Simulation summary

| compound | space group | system | theory | volume [Å³ per atom] | lab value |
|---|---|---|---|---|---|
| sodium mercury chloride (NaHgCl<sub>2</sub>) | No. 123 | - | PBE | 26.1 | - |
| tungsten chromium telluride (WCrTe<sub>4</sub>) | No. 187 | +2.4% biaxial strain in the (0001) plane | rev-vdW-DF2 | 26.1 | - |
| Ga3Al3P5As | Pmm2 | -0.5% uniaxial strain along [100] | GFN1-xTB (tight binding) | 22.0 | - |
| Cd<sub>4</sub>S<sub>3</sub>Se | No. 156 | at 8 GPa | PET-OMat-S (machine-learned potential) | 24.0 | - |
| NbSTe | No. 187 | - | rev-vdW-DF2 | 22.5 | - |
| Au-Al compound AuAl<sub>3</sub> | No. 225 | - | PBE+D3(BJ) | 16.5 | - |
| calcite LuBO3 | R-3c | - | CHGNet 0.3.0 (machine-learned potential) | 11.3 | volume 11.31 Å³/atom (diffraction) |
| barium zirconium titanium oxide (Ba<sub>2</sub>ZrTiO<sub>6</sub>) | No. 123 | -0.5% biaxial strain in the (100) plane | PET-MAD-S 1.6 (machine-learned potential) | 13.7 | - |
| palladium nickel germanide (PdNiGe<sub>2</sub>) | No. 11 | - | LDA | 14.3 | - |
| SnGeSi<sub>8</sub>C<sub>10</sub> | No. 160 | - | GFN1-xTB (tight binding) | 11.6 | - |
| calcium iron oxide (Ca<sub>2</sub>Fe<sub>2</sub>O<sub>5</sub>) | No. 9 | - | PBE+U | 12.8 | Ca2Fe2O5 (Pnma): volume 12.38 Å³/atom (diffraction) |
| gallium arsenide (GaAs) | No. 194 | - | GFN1-xTB (tight binding) | 19.8 | GaAs (F-43m): volume 22.59 Å³/atom (diffraction) |
| hexagonal La<sub>2</sub>O<sub>3</sub> | No. 164 | - | PBEsol | 16.0 | La2O3 (Ia-3): volume 18.62 Å³/atom (diffraction) |
| gallium aluminum arsenide (Ga<sub>3</sub>AlAs<sub>4</sub>) | No. 156 | +1.2% uniaxial strain along [0001] | LDA | 22.4 | - |
| indium sodium oxide (InNaO) | No. 123 | -1.2% biaxial strain in the (001) plane | PBEsol | 16.2 | - |
| hafnium tin sulfide (HfSnS<sub>4</sub>) | No. 65 | - | PBE | 23.5 | - |